First-principles data

formula  symmetry  system  functional  average volume per atom [A^3/atom]  expt.
pyrite-type lead dioxide  -  -  MACE-MPA-0 (machine-learned potential)  13.6  PbO2 (P42/mnm): volume = 13.87 Å³/atom (diffraction)
Al5BiP2Sb2  R3m  -  DFT-PBEsol  26.0  -
C6H4F8N2O6  P-1  -0.8% biaxial strain in the (100) plane  r2SCAN+D3(BJ)  10.4  unstrained C6H4F8N2O6 (P-1): volume = 11.69 Å³/atom (293 K, diffraction)
AsCu3S4  I-42m  at 3 GPa  DFT-PBEsol  17.2  AsCu3S4 (Pmn21) at ambient pressure: volume = 18.46 Å³/atom (diffraction)
ZrNi2As2  I4/mmm  -  DFT-PBEsol  14.7  -
TaTi  P4/nmm  -  SCAN  17.3  -
C17Fe5NiO16  P-1  -  PET-OMat-S+D3(BJ) (machine-learned potential)  14.9  volume = 15.32 Å³/atom (296 K, diffraction)
Ge3Zn2  C2/m  -  optB86b-vdW  18.2  -
NbS5Se3Sn3  Cm  -  DFT-r2SCAN  24.8  -
Ni4ScZn  F-43m  -  HISS  12.4  -
Nb2O10TaV  Cm  at 2 GPa  DFT-PBEsol  12.9  -
Au2Ge  Fm-3m  -  AM05  18.8  -
cubic GeTe  Fm-3m  at 8 GPa  WC  23.2  GeTe (Fm-3m) at ambient pressure: volume = 27.16 Å³/atom (diffraction)
OSeTi  P3_1  -  PET-MAD-S 1.6 (machine-learned potential)  24.3  -
RuPt6Ag3  P3m1  -  DFT-r2SCAN  15.6  -
ordered Mg0.5Cd0.5S  Pmc2_1  -  DFT-HSE06  24.0  -
Ag2CuIn2  I4/mmm  -  SevenNet-0 (machine-learned potential)  19.6  -
Hf7N4Ta  P3m1  -  DFT-r2SCAN  15.2  -
La3O6Y  R-3  -  MACE-MPA-0 (machine-learned potential)  18.0  -
PdPt2Si2  P4/mbm  -  DFT-PBEsol  14.2  -
C4H6N2S2Sn  Pmmn  at 3 GPa  HSE06+D3  12.0  C4H6N2S2Sn (Pmmn) at ambient pressure: volume = 13.92 Å³/atom (174 K, diffraction)
α-KrF2  I4/mmm  at 1 GPa  r2SCAN+rVV10  16.5  -
Bi2GeO5  Cmc2_1  -3% biaxial strain in the (001) plane  MACE-MPA-0 (machine-learned potential)  14.6  unstrained Bi2GeO5 (Cmc21): volume = 14.46 Å³/atom (diffraction)
Co4IrTa  F-43m  +1.5% biaxial strain in the (001) plane  DFT-PBEsol  12.1  -